{"compound": "yttrium magnesium sulfide Y6MgS8", "space_group": "Fm-3m, cubic", "method": "r2SCAN", "average volume per atom [Å^3/atom]": 22.1}
{"compound": "lithium europium phosphide Li6Eu2P5", "space_group": "I4/mmm, tetragonal", "method": "r2SCAN", "average volume per atom [Å^3/atom]": 17.3}
{"compound": "lithium samarium tungsten oxide LiSmW2O8", "space_group": "P-1, triclinic", "method": "r2SCAN", "average volume per atom [Å^3/atom]": 12.7}
{"compound": "hafnium cobalt ruthenium carbide HfCoRu2C", "space_group": "P4/mmm, tetragonal", "method": "r2SCAN", "average volume per atom [Å^3/atom]": 12.7}
{"compound": "Ti8ON7", "space_group": "Fm-3m, cubic", "method": "r2SCAN", "average volume per atom [Å^3/atom]": 9.5}
{"compound": "BaScPd2 intermetallic", "space_group": "P4/mmm, tetragonal", "method": "r2SCAN", "average volume per atom [Å^3/atom]": 22.6}
{"compound": "VMo4Cr intermetallic", "space_group": "P4/mmm, tetragonal", "method": "r2SCAN", "average volume per atom [Å^3/atom]": 14.5}
{"compound": "C24H14O4", "space_group": "P-1", "method": "r²SCAN+rVV10", "average volume per atom [Å^3/atom]": 9.6, "measured": "volume 10.24 Å³/atom (296 K, diffraction)"}
{"compound": "MnGeOS", "space_group": "P4/nmm, tetragonal", "method": "r2SCAN", "average volume per atom [Å^3/atom]": 16.4}
{"compound": "LiEuF3", "space_group": "Pm-3m", "method": "r2SCAN", "average volume per atom [Å^3/atom]": 11.1}
{"compound": "BaAuZnGe2", "space_group": "I-4m2", "method": "r2SCAN", "average volume per atom [Å^3/atom]": 22.1}
{"compound": "thallium thorium neptunium telluride Tl3ThNp2Te6", "space_group": "C2/m, monoclinic", "method": "r²SCAN+rVV10", "average volume per atom [Å^3/atom]": 35.4}
{"compound": "CaCu3Cr2Sb2O12", "space_group": "Pn-3", "method": "r²SCAN+U", "average volume per atom [Å^3/atom]": 10.4}
{"compound": "TiTa3Ge2C2", "space_group": "P3m1, trigonal", "method": "r2SCAN", "average volume per atom [Å^3/atom]": 13.9}
{"compound": "rubidium lithium cadmium fluoride RbLi2Cd2F7", "space_group": "I4/mmm, tetragonal", "method": "r2SCAN", "average volume per atom [Å^3/atom]": 14.1}
{"compound": "L10 PdPt", "method": "r2SCAN", "average volume per atom [Å^3/atom]": 15.1}
{"compound": "thallium yttrium uranium telluride Tl3Y3UTe8", "space_group": "R-3m, rhombohedral", "method": "r²SCAN+rVV10", "average volume per atom [Å^3/atom]": 36.1}
{"compound": "cesium scandium neptunium telluride Cs3Sc2NpTe6", "space_group": "C2/m, monoclinic", "method": "r²SCAN+rVV10", "average volume per atom [Å^3/atom]": 37.3}
{"compound": "sodium indium plutonium iodide Na2InPuI6", "space_group": "R3, rhombohedral", "method": "r²SCAN+U", "average volume per atom [Å^3/atom]": 42.4}
{"compound": "Mg5Pt6Zn intermetallic", "space_group": "Cmmm, orthorhombic", "method": "r2SCAN", "average volume per atom [Å^3/atom]": 15.2}
{"compound": "WNiPd intermetallic", "space_group": "Cmcm, orthorhombic", "method": "r2SCAN", "average volume per atom [Å^3/atom]": 13.5}
{"compound": "Zr6CrSi2", "space_group": "P-62m", "method": "r2SCAN", "average volume per atom [Å^3/atom]": 19.9}
{"compound": "CaYAu5Ga2 intermetallic", "space_group": "P4/mmm, tetragonal", "method": "r2SCAN", "average volume per atom [Å^3/atom]": 19.7}
{"compound": "BaZn2Ga2 intermetallic", "space_group": "I4/mmm, tetragonal", "method": "r2SCAN", "average volume per atom [Å^3/atom]": 21.9}